Simulation summary

- tetragonal Ir₅ScCaP₂ (space group P4/mmm): DFT-PBEsol heat of formation -0.86 eV atom⁻¹
- cubic PbInPd (space group F4̄3m): DFT-r2SCAN heat of formation -0.34 eV atom⁻¹
- α-MgLiP: DFT-r2SCAN heat of formation -0.91 eV atom⁻¹
- monoclinic BaPoO₃ (space group P2₁/m): r²SCAN+rVV10 heat of formation -1.98 eV atom⁻¹
- orthorhombic SnF₂ (tin(II) fluoride) (space group Ama2): DFT-r2SCAN heat of formation -2.37 eV atom⁻¹; vs measured: SnF2 (C2/c): formation enthalpy -672.1 kJ/mol (at 298 K, by solution calorimetry)
- tetragonal IrCoCeSi₂ (space group I4̄m2): DFT-r2SCAN heat of formation -0.91 eV atom⁻¹
- orthorhombic Ca₂TlSbTe₄ (space group Cmmm): r²SCAN+rVV10 heat of formation -1.07 eV atom⁻¹
- tetragonal Sr₃O₅ (space group I4/mmm): DFT-r2SCAN heat of formation -2.27 eV atom⁻¹
- tetragonal TaTiZr₂P₂ (space group P4̄m2): DFT-r2SCAN heat of formation -1.16 eV atom⁻¹
- Ga4P4Se3S13 (space group P1): r²SCAN+rVV10 heat of formation -0.48 eV atom⁻¹
- hexagonal AlMoB₄ (space group P6/mmm): DFT-r2SCAN heat of formation -0.18 eV atom⁻¹
- orthorhombic SnTe (tin(II) telluride) (space group Cmcm): r²SCAN+rVV10 heat of formation -0.26 eV atom⁻¹; vs measured: SnTe (Fm-3m): formation enthalpy -60.7 kJ/mol (298 K)
- Mg5HgTl3Al (space group P4mm): DFT-PBE heat of formation -0.05 eV atom⁻¹
- NaPb7S8 (space group P4/mmm): DFT-r2SCAN heat of formation -0.70 eV atom⁻¹
- orthorhombic Zn₃K₂SiAs₄ (space group C222): DFT-r2SCAN heat of formation -0.45 eV atom⁻¹
- monoclinic Si₂SBr₂ (space group C2/m): r²SCAN+rVV10 heat of formation -0.60 eV atom⁻¹